Computed values

compound  symmetry  system  method  calculated smallest direct gap [eV]  measured
tetragonal SrHfO3  I4/mcm  -  HSE06@PBE  6.005  SrHfO3 (Pnma): band gap = 6.1 eV (film, spectroscopic ellipsometry)
rock-salt magnesium oxide  -  -  DFT-PBE  4.115  band gap = 7.8 eV (magnesia)
MoSeTe  R3m  free-standing 2D crystal, 1L nanosheet  PBE+D3(BJ)  1.387  -
ordered SnS0.5Se0.5  R-3m  (11-20) facet, 4.1 Å thick layer  DFT-r2SCAN  1.684  -